trigonal lithium silver scandium selenide (Li3AgSc4Se8) (P-3m1), in the unit cell of Li3AgLu4Se8 by PET-OMAD-S (machine-learned potential) -> elastic modulus C44 16.05 GPa, ν_H 0.242, longitudinal wave velocity of the polycrystalline aggregate 3.919 km s⁻¹, v_t (polycrystal) 2.286 km s⁻¹, Debye temperature from elastic constants 270.8 K
NiPtCuAl3 (Pmm2), at 7.5 GPa by AM05 -> cell volume per atom 15 Å3/atom
orthorhombic carbon dioxide (Pbcn) by DD-r²SCANH -> theoretical lowest direct band-gap energy E_dir 11.94 eV
rhombohedral ordered Cd0.75Hg0.25S0.5Se0.5 (R3m) by r2SCAN meta-GGA -> cell volume per atom 27 Å3/atom
ScHfAu4Si2 (Amm2), on the lattice of ScHfPt4Si2 by DFT (PBEsol) -> Debye temperature from elastic constants 288.5 K
tetragonal silver bismuth ditelluride (I-42d) by TM -> E_form 0.1 eV atom⁻¹
tetragonal V2CrIr9 intermetallic (P4/mmm) by DFT (PBEsol) -> density of states within about 0.4 eV of the Fermi energy 0.732 states/eV per atom, spin polarisation near the Fermi level 23.02 %, Hill-averaged shear modulus G_H 237.7 GPa, Hill-averaged Young's modulus 581.8 GPa, elastic modulus C11 588.1 GPa, elastic modulus C12 232.6 GPa
L12 TiCo3 (Pm-3m), +0.75% [111] uniaxial strain by PET-OMat-S (machine-learned potential) -> cell volume per atom 11 Å3/atom [measured: unstrained TiCo3 (Pm-3m): volume 11.80 Å³/atom (diffraction)]
Pt4CoRuCu8 (P2/m) by MACE-MPA-0 (machine-learned potential) -> bulk modulus 183 GPa
orthorhombic magnesium tantalum sulfide (Mg3TaS4) (Cmmm) by r²SCAN-L -> density of states within about 0.2 eV of the Fermi energy 0.391 states/eV per atom
trigonal ordered Hf0.25Zr0.75S0.25Te1.75 (P3m1) by HSE06+D3(BJ) (remark: doubtful: it includes the strain energy of another functional's geometry) -> E_form -1.1 eV atom⁻¹
rhombohedral vanadium(IV) selenide (R3m), under an applied pressure of 0.5 GPa by rev-vdW-DF2 -> density of states within about 0.2 eV of the Fermi energy 0.506 states/eV per atom, average band velocity magnitude at E_F 2.042 10⁵ m/s, spin polarisation near the Fermi level -42.47 %, largest single-site spin moment (m_max) 0.800 Bohr magnetons
Pt2CuAl4 (R-3m) by HLE17 -> density of states within about 0.2 eV of the Fermi energy 0.287 states/eV per atom
monoclinic tungsten hafnium tantalum carbide (W3Hf2Ta3C8) (P2/m) by MACE-MPA-0 (machine-learned potential) -> cell volume per atom 11 Å3/atom
hexagonal HoSH (P-6m2), in the unit cell of HoSeH by r2SCAN meta-GGA -> theoretical energy band gap 0.0 eV
beta-oxygen (R-3m), under an applied pressure of 1 GPa by optB88-vdW -> net magnetic moment μ 1.0 μ_B/atom